Calculations on SiGe (P63/mmc) with PBE yield an average volume per atom of 18.3 Å³ per atom. With r²SCAN, we obtain for GeC₅ (P3m1, no. 156) an average volume per atom of 7.7 Å³ per atom. With PBEsol, we obtain for Li₂SmNd (Fm3̄m, no. 225) an average volume per atom of 28.0 Å³ per atom. With PBEsol, we obtain for Heusler FeCo2Ge (Fm-3m) (remark: doubtful) an average volume per atom of 11.3 Å³ per atom. When unstrained C (Fd-3m) is measured, the volume is 5.67 Å³/atom (293 K, diffraction). With PBE, we obtain for cubic diamond (carbon) (under biaxial strain of +3.6% in the (001) plane) an average volume per atom of 6.2 Å³ per atom. With MACE-MPA-0 (machine-learned potential), we obtain for WSiGe (P3₂12, no. 153) (+1.5% uniaxial strain parallel to [0001]) an average volume per atom of 14.3 Å³ per atom. With PBE+U, we obtain for CaFe2As2O8 (P1) an average volume per atom of 14.9 Å³ per atom. With PET-OMAD-S (machine-learned potential), we obtain for ordered ZnS₀.₅Se₀.₅ (P3m1, no. 156) an average volume per atom of 20.8 Å³ per atom. With PBEsol, we obtain for Ga₂AlP₃ (I4̄m2, no. 119) (under biaxial strain of +1.5% in the (001) plane) an average volume per atom of 20.5 Å³ per atom. When unstrained CaMgSi2O6 (C2/c) is measured, the volume is 10.98 Å³/atom (diffraction). With PET-OMat-S (machine-learned potential), we obtain for diopside (calcium magnesium disilicate) (C2/c, no. 15) (-0.75% uniaxial strain parallel to [010]) an average volume per atom of 11.4 Å³ per atom. With PBEsol, we obtain for In₂GaSb₃ (Imm2, no. 44) an average volume per atom of 32.5 Å³ per atom. Calculations on Ba₂InGaO₄F₂ (I4/mmm, no. 139) with PBE yield an average volume per atom of 14.8 Å³ per atom. Calculations on Cs2CuInBr6 (P4/mmm) with PBEsol yield an average volume per atom of 30.9 Å³ per atom. With SevenNet-l3i5 (machine-learned potential), we obtain for lutetium orthoaluminate (P6₃/mmc, no. 194) an average volume per atom of 11.4 Å³ per atom. Calculations on LiCrAsBr (P3m1, no. 156) with MACE-MPA-0 (machine-learned potential) yield an average volume per atom of 19.7 Å³ per atom. Calculations on sodium sulfhydrate (P2₁/m, no. 11) with PBE+D3(BJ) yield an average volume per atom of 16.3 Å³ per atom. Calculations on SrCu₂O₂ (I4₁/amd, no. 141) (under biaxial strain of +1% in the (001) plane) with rigid-ion Morse (force field) (remark: doubtful: it relaxed to a cell whose proportions differ from the given one's by over 8%) yield an average volume per atom of 13.9 Å³ per atom. Calculations on SrNiCO₄ (Ccc2, no. 37) with PBE+U yield an average volume per atom of 15.1 Å³ per atom. Calculations on scandium orthotantalate (Cmc2₁, no. 36) (under biaxial strain of +2% in the (001) plane) with SevenNet-l3i5 (machine-learned potential) yield an average volume per atom of 13.5 Å³ per atom. With PET-OMat-S (machine-learned potential), we obtain for OsAl₂ (Immm, no. 71) an average volume per atom of 15.7 Å³ per atom. With SevenNet-l3i5 (machine-learned potential), we obtain for SrHg₂Si₂ (Imm2, no. 44) an average volume per atom of 23.3 Å³ per atom. Calculations on LaTiO₂S (P4/mmm, no. 123) with PBE yield an average volume per atom of 15.4 Å³ per atom. Calculations on Sc₂Ag₅Al (R3̄m, no. 166) (-1% uniaxial strain parallel to [112̄0]) with MACE-MPA-0 (machine-learned potential) yield an average volume per atom of 18.5 Å³ per atom. Calculations on TaNbO₅ (I4mm, no. 107) (at p = 6 GPa) with PET-OMat-S (machine-learned potential) yield an average volume per atom of 18.7 Å³ per atom. Calculations on PdCuAuSn (Pmm2) (-3.6% biaxial strain in the (100) plane) with PBE yield an average volume per atom of 16.5 Å³ per atom. With PBE, we obtain for Co₂PdNiAs₂ (P6̄2m, no. 189) an average volume per atom of 13.1 Å³ per atom. Experiment gives unstrained CaCO3 (Pnma) a volume of 11.35 Å³/atom (diffraction). With PBEsol, we obtain for calcium carbonate (Pnma, no. 62) (under biaxial strain of +1.6% in the (001) plane) an average volume per atom of 12.4 Å³ per atom. Calculations on ordered GaSb₀.₂₅As₀.₇₅ (P3m1, no. 156) with PBEsol yield an average volume per atom of 24.1 Å³ per atom. Measurements on unstrained NaF (Fm-3m) find a volume of 12.44 Å³/atom (303 K, diffraction). With LDA, we obtain for rock-salt sodium fluoride (Fm3̄m, no. 225) (under biaxial strain of -0.75% in the (111) plane) an average volume per atom of 11.1 Å³ per atom. With PBE, we obtain for TiNbGe₂ (R3̄m, no. 166) an average volume per atom of 17.8 Å³ per atom. Calculations on CsRbCl8 (Pc) with LDA yield an average volume per atom of 27.0 Å³ per atom. Calculations on ZrHf₃Si₂Ge₂ (Pmm2, no. 25) (at p = 12 GPa) with PET-OMat-S (machine-learned potential) yield an average volume per atom of 16.9 Å³ per atom.